DFT results

HSE06@PBE gives ordered Mg0.5Zn0.5O (space group P4/mmm, No. 123) (under +1.5% shear between [001] and [100]) a computed min. direct gap of 4.525 eV. In the lab, Mg0.5Zn0.5O (alloy, P63mc) shows a band gap of 4.5 eV (film).

HSE06 hybrid DFT gives half-Heusler ScNiSb (space group F-43m) (+2.4% uniaxial strain along [001], other dimensions held) a computed min. direct gap of 1.577 eV.

PBEsol0 gives the rubidium lithium sulfide RbLiS (space group P4/nmm, No. 129) a computed min. direct gap of 4.698 eV.

GW (G₀W₀@PBE) gives rock-salt OSr (-1% equibiaxial strain in (001)) a computed min. direct gap of 4.971 eV. Experimentally, unstrained OSr (NaCl structure, Fm-3m) has a smallest direct gap of 5.79 eV (2 K, at X).

HSE06 hybrid DFT predicts that rock-salt SrS (space group Fm-3m) has a computed min. direct gap of 3.927 eV. Measurements on it find a smallest direct gap of 4.83 eV (NaCl structure, 2 K, at X).

GW (G₀W₀@PBE) predicts that the yttrium scandium nitride YScN2 (space group P3m1, No. 156) has a computed min. direct gap of 2.825 eV.

HSE06@PBE gives ordered Cd0.5Zn0.5Se (space group P-4m2, No. 115) (4 GPa) a computed min. direct gap of 1.925 eV. Experiment gives Cd0.5Zn0.5Se (alloy, F-43m) at ambient pressure a band gap of 2.1 eV (experimental value quoted from Adachi's 2009 compilation).

PBE+U predicts that layered LiCoO2 (space group R-3m) (at 3 GPa) has a computed min. direct gap of 2.590 eV.

PBE0@PBE predicts that NaCl-type MgSe has a computed min. direct gap of 4.246 eV. In experiments on MgSe (zincblende, F-43m), the band gap is 4.0 eV.

DFT-LDA gives zinc-blende CdSe (2 GPa) a computed min. direct gap of 0.444 eV. Experiment gives CdSe (zincblende, F-43m) at ambient pressure a band gap of 1.7 eV (300 K).

DFT (PBE) gives cubic BP (under uniaxial strain of -3% in the [111] direction, other dimensions fixed) a computed min. direct gap of 3.116 eV. Measurements on BP (F-43m) find a smallest direct gap of 4.25 eV (film, photo- and electroreflectance).

r2SCAN meta-GGA gives zircon-type LuO4V (space group I4_1/amd, No. 141) a computed min. direct gap of 3.288 eV. In the lab, it shows a band gap of 3.76 eV (optical absorption).